Simulation summary

formula & symmetry & system & functional & remark & result & lab value \\
\hline
PbGe2C & P3m1 & - & r²SCAN & - & density of states N(E) averaged over approximately EF ± 0.2 eV 0.418 states/eV per atom; ⟨vF⟩ 6.069 10⁵ m/s & - \\
Re3B & Cmcm & at 3 gigapascals & PBE & - & density of states N(E) averaged over approximately EF ± 0.2 eV 0.552 states/eV per atom & - \\
zinc blende AlN & - & -1% (111) biaxial strain & r²SCAN & without LO-TO splitting & highest-frequency Γ mode without LO–TO splitting 683 cm^-1 & AlN (F-43m): highest zone-centre phonon = 646 cm⁻¹ (film, infrared spectroscopic ellipsometry) \\
Sn2GeSi4 & R3m & -0.5% (0001) biaxial strain & PBE & - & εzz (z normal to the (0001) plane) 0.256 % & - \\